First-principles data

YCuSi$_{2}$ [Cmcm] / DFT (r2SCAN) / spectral bandwidth of optical hyperbolicity: 0.00 eV / CIE 1976 a,b chroma: 4 / L*: 80 / color coordinate a*: -2 / colour coordinate b*: 4 / lowest principal plasma energy: 2.42 eV
thenardite (sodium sulphate) [Fddd] / r2SCAN+rVV10 / net spin moment: 0.00 μB/atom
Cs$_{2}$BiSe$_{6}$ [R$\bar{3}$] / r2SCAN+rVV10, from the optical spectrum / plasma frequency ω$_{p}$ of the free electrons: 2.01 eV
BaIn$_{2}$O$_{4}$ [Fd$\bar{3}$m] / DFT-PBEsol / average volume per atom: 15.9 Å3/atom; vs measured: BaIn2O4 (P21/c): volume 14.68 Å³/atom (diffraction)
Ni$_{2}$SbTe [P$\bar{6}$m2] / r2SCAN+rVV10 / formation enthalpy: -0.22 eV per atom
Li3ZrP2 [P-3m1] / DFT-PBEsol / net spin moment: 0.00 μB/atom
Sr$_{3}$MgPt$_{2}$ [P2$_{1}$/m] / r2SCAN+rVV10 / solar absorptance of a flat surface: 44 % / spectrally averaged (400–700 nm) volume-normalised absorption of a small nanosphere in water: 29.4 μm² per μm³
ThIr$_{2}$Si$_{2}$ [P4/nmm] / DFT (r2SCAN) / bulk modulus: 204 GPa